At the MACE-MPA-0 (machine-learned potential) level, Ga on the B site (Ga_B) in Sc3BIn (space group R-3m) (1 in 7) shows a substitution energy of 1.46 eV.
At the DFT-LDA level, the (010) surface of Pb2TiSnO6 (space group Amm2) (8.0 Å film) shows a computed band gap of 2.10 eV.
At the GGA-PBE level, the (100) surface of ordered Ga0.8Al0.2P (space group Imm2) (7.8 Å film) (remark: doubtful: the k-points may have missed a band edge, or a crossing of bands) shows a computed band gap of 1.35 eV.
According to PET-MAD-S 1.6+D3(BJ) (machine-learned potential), the (010) surface of CoP2 (space group P21/c) (8.3 Å film) has a surface energy of 2.01 J/m².
At the GGA-PBEsol level, A15 Zr3Au shows a volume of 20.2 Å³ per atom. As measured, it has a volume of 20.64 Å³/atom (diffraction).
At the GGA-PBE level, Ga3BP4 (space group R3m) shows a shear modulus (Hill average) of 57.67 GPa, a Young's modulus (Hill average) of 141.8 GPa, an elastic constant C11 of 161.3 GPa and an elastic constant C12 of 49.77 GPa.
According to PBE+D3(BJ), an ultrathin sheet of tetragonal BaSnF4 (2 layers) has an electron affinity of 2.16 eV.
At the PBEsol+D3 level, the (0001) surface of phenacite-type Ge3N4 (7.7 Å film) shows an ionization potential of 5.86 eV.
According to r²SCAN, SnSb (space group I-4m2) has a density of states within about 0.2 eV of the Fermi level of 0.485 states/eV per atom.
According to PBEsol+D3(BJ), the (0001) surface of beta-Si3N4 (4.4 Å film) has an electron affinity of 4.61 eV. In the lab, Si3N4 (amorphous) shows an electron affinity of 2.1 eV.
According to GGA-PBE, the (010) surface of GeSi3 (space group P21/m) (7.8 Å film, hydrogen-capped) has a surface energy relative to the bulk and H2 molecules of 0.188 J/m².
At the GGA-PBEsol level, MgSnN2 (space group P3m1) (remark: doubtful) shows an elastic constant C44 of 48.24 GPa, a Poisson's ratio (Hill average) of 0.300, a longitudinal speed of sound in a polycrystal of 6.258 km/s, a transverse speed of sound in a polycrystal of 3.345 km/s and an elastic Debye temperature of 461.1 K.
According to GGA-PBEsol, the (110) surface of InAlSb2 (space group I-42d) (6.7 Å film) has an ionization potential of 4.81 eV.
At the GGA-PBE level, Cl on the C site (Cl_C) in TiNbCN (space group R3m) (25% Cl) shows a density of states within about 0.4 eV of the Fermi level of 0.436 states/eV per atom.
According to GGA-PBEsol, TeSe3 (space group Im-3m) has a density of 6.318 g/cm³, a mean distance to the nearest neighbour of 2.882 Å, a mean distance from Te to its 6 nearest neighbours of 2.882 Å and a mean distance from Se to its 6 nearest neighbours of 2.882 Å.
According to PBE+D3, In2AlAsSb2 (space group P3m1) has a computed gap between filled and empty levels of 0.000 eV.